First-principles data

PET-MAD-S 1.6+D3(BJ) (machine-learned potential) gives tetragonal ZrO₂ a bulk modulus of 182 GPa. In experiments on ZrO2 (phase not stated), the bulk modulus is 212 GPa.

PET-OMAD-S+D3(BJ) (machine-learned potential) gives cubic CsPbBr3 (Pm-3m) a bulk modulus of 24 GPa. In experiments on CsPbBr3 (orthorhombic perovskite, Pnma), the bulk modulus is 17.5 GPa (300 K, high-pressure synchrotron powder XRD).

PET-OMat-S (machine-learned potential) gives In2GaN3 (I4/mmm) a bulk modulus of 167 GPa.

PET-MAD-S 1.6 (machine-learned potential) gives LiScS₂ (#187) a bulk modulus of 63 GPa.

PBE+D3(BJ) predicts that ordered In₀.₅Ga₀.₅Se (#160) has a bulk modulus of 28 GPa.

PBEsol gives simple cubic Sn a bulk modulus of 54 GPa. Measurements on Sn (I41/amd) find a bulk modulus of 58.2 GPa (cast).

PET-OMat-S (machine-learned potential) gives ordered Ta₀.₈Nb₀.₂C (#166) a bulk modulus of 310 GPa.

PET-OMat-S (machine-learned potential) predicts that HfZrNbN₃ (#164) (P-3m1 order with 33% unlike pairs) has a bulk modulus of 255 GPa.

r²SCAN predicts that 2H-AlN has a bulk modulus of 212 GPa. Measurements on it find a bulk modulus of 210 GPa (wurtzite, 300 K, adiabatic, derived from single-crystal stiffnesses).

PBEsol predicts that Ca₂TiMnO₆ (#225) (remark: not the ground state) has a bulk modulus of 196 GPa.

optB88-vdW gives Rh (#225) a bulk modulus of 260 GPa. In experiments on it, the bulk modulus is 251 GPa (powder, 295 K, X-ray diffraction in a diamond anvil cell).

PBE gives zinc-blende GaSb (on the lattice of AlSb) a bulk modulus of 45 GPa. In experiments on unstrained GaSb (F-43m), the bulk modulus is 56.4 GPa (single crystal, 298 K, from single-crystal elastic constants).

PET-OMat-S (machine-learned potential) gives CdCrTe₂ (#8) (remark: not the ground state; doubtful) a bulk modulus of 38 GPa.

SevenNet-l3i5 (machine-learned potential) gives Cd₃HgS₃Se (#6) a bulk modulus of 51 GPa.

PET-MAD-S 1.6+D3(BJ) (machine-learned potential) gives Y₆ScAlN₈ (#12) a bulk modulus of 164 GPa.

r²SCAN predicts that In₂AlN₃ (#71) has a bulk modulus of 206 GPa.

PBE gives AlBNP (#156) (at 5 GPa) a bulk modulus of 185 GPa.

r²SCAN predicts that In₂AlP₂As (#156) has a bulk modulus of 71 GPa.

PET-OMat-S (machine-learned potential) gives MoSiC2 (P63mc) a bulk modulus of 199 GPa.

PBE+D3(BJ) gives zinc-blende InP (F-43m) a bulk modulus of 65 GPa. Experimentally, it has a bulk modulus of 72.7 GPa.

MACE-MPA-0 (machine-learned potential) predicts that Ta₂MoVC₄ (#12) has a bulk modulus of 344 GPa.

LDA predicts that ScCd₃C (#221) has a bulk modulus of 85 GPa.

PET-OMAD-S+D3(BJ) (machine-learned potential) predicts that InGa₃TeSe₃ (#156) has a bulk modulus of 36 GPa.

PET-OMat-S (machine-learned potential) predicts that Hf₂SiC₃ (#8) has a bulk modulus of 186 GPa.

GFN1-xTB (tight binding) predicts that wurtzite GaAs (on the lattice of AlAs) has a bulk modulus of 96 GPa. Experimentally, unstrained GaAs (phase not stated) has a bulk modulus of 75.5 GPa (298 K, cubic, from single-crystal elastic constants).

PBEsol predicts that TaNbN2 (Imm2) has a bulk modulus of 351 GPa.

SevenNet-l3i5 (machine-learned potential) predicts that BaCaZr2O6 (Pm) has a bulk modulus of 124 GPa.

MACE-MPA-0 (machine-learned potential) predicts that SrCaTi₂O₆ (#225) has a bulk modulus of 178 GPa.

PBE predicts that Sb (#229) has a bulk modulus of 58 GPa. In experiments on Sb (R-3m), the bulk modulus is 39.7 GPa.

SevenNet-0 (machine-learned potential) gives GaAlO₃ (#74) a bulk modulus of 207 GPa.

MACE-MPA-0 (machine-learned potential) gives CuAu-ordered In₀.₅Ga₀.₅Sb a bulk modulus of 45 GPa.

MACE-MPA-0 (machine-learned potential) gives MoTiCN (#6) a bulk modulus of 240 GPa.